Task: estimate the PET-OMat-S (machine-learned potential) result for Cu3Au-type Pt3Mn.
Answer: compression modulus 189 GPa

Task: estimate the PET-MAD-S 1.6 (machine-learned potential) result for LuGaAl2S6 (#146).
Answer: compression modulus 91 GPa

Q: What does MACE-MPA-0 (machine-learned potential) give for Ag2TaNbO6 (#148)?
A: The compression modulus is 164 GPa.

Task: estimate the MACE-MPA-0 (machine-learned potential) result for Mg4GeSiO8 (#216).
Answer: compression modulus 158 GPa

Task: estimate the DFT-PBE result for Sn2Ge7Si (#160).
Answer: compression modulus 54 GPa

Task: estimate the SevenNet-l3i5 (machine-learned potential) result for RhCo4Al7 (#47).
Answer: compression modulus 136 GPa

Q: What does PET-OMat-S (machine-learned potential) give for In2Al2GaN5 (#5)?
A: The compression modulus is 154 GPa.

Task: estimate the DFT-PBE result for HgSnNAs (#156).
Answer: compression modulus 56 GPa

Task: estimate the vdW-DF-cx result for CsCl-type VMn.
Answer: compression modulus 279 GPa

Task: estimate the PET-OMat-S (machine-learned potential) result for Ir4GeSi3 (#6).
Answer: compression modulus 198 GPa

Task: estimate the DFT (LDA) result for Sn3N4 (#220).
Answer: compression modulus 107 GPa
In the lab, Sn3N4 (Fd-3m) shows a bulk modulus of 158 GPa (powder, high-pressure X-ray diffraction in argon).

Q: What does DFT-r2SCAN give for B2 AuCd?
A: The compression modulus is 107 GPa.

Task: estimate the PET-MAD-S 1.6 (machine-learned potential) result for Ga4InP4As (#160).
Answer: compression modulus 72 GPa

Task: estimate the DFT-PBE result for Mn6Ga2CN (P4/mmm).
Answer: compression modulus 220 GPa

Task: estimate the PET-OMAD-S (machine-learned potential) result for Sc3In2N5 (#139).
Answer: compression modulus 187 GPa

Task: estimate the Stillinger-Weber (force field) result for CdHgSe2 (#156) (in the CdHgS2 lattice).
Answer: compression modulus 72 GPa

Q: What does PET-OMat-S (machine-learned potential) give for NiMnSSe (R3m)?
A: The compression modulus is 80 GPa.

Task: estimate the PET-OMAD-S (machine-learned potential) result for InSc3Al2N6 (#156).
Answer: compression modulus 154 GPa

Q: What does PET-OMat-S+D3(BJ) (machine-learned potential) give for GeSi3C4 (#156) (in the SnSi3C4 lattice)?
A: The compression modulus is 137 GPa.

Task: estimate the DFT-PBEsol result for layered hexagonal AlN (external pressure of 10 GPa).
Answer: compression modulus 255 GPa
When AlN (wurtzite, P63mc) at ambient pressure is measured, the bulk modulus is 210 GPa (300 K, adiabatic, derived from single-crystal stiffnesses).

Task: estimate the DFT-r2SCAN result for SnHfSi2O8 (#65).
Answer: compression modulus 262 GPa

Task: estimate the DFT-PBE result for rutile-type SiO2.
Answer: compression modulus 270 GPa
In experiments on SiO2 (P42/mnm), the bulk modulus is 313 GPa (rutile type, single crystal, single-crystal XRD compression).

Task: estimate the DFT-PBEsol result for Al5P2As2Sb (#119).
Answer: compression modulus 73 GPa

Task: estimate the DFT (LDA) result for CuPt-ordered InGaAs2 (R3m).
Answer: compression modulus 64 GPa